Calculated properties

| compound | space group | functional | calculated band gap [eV] | expt. |
|---|---|---|---|---|
| SnW2O6 | P42/mnm, No. 136 | r2SCAN+U | 1.12 | - |
| Sr3Be4Si4B4O21 | P21, No. 4 | G0W0 with spin-orbit coupling | 9.13 | - |
| Ag2Zn2Fe(PO4)3 | C2/c, No. 15 | r2SCAN+U | 1.20 | - |
| BiCuOSe | P4/nmm, No. 129 | DFT-HSE06 | 1.19 | band gap = 0.82 eV (powder, infrared diffuse reflectance) |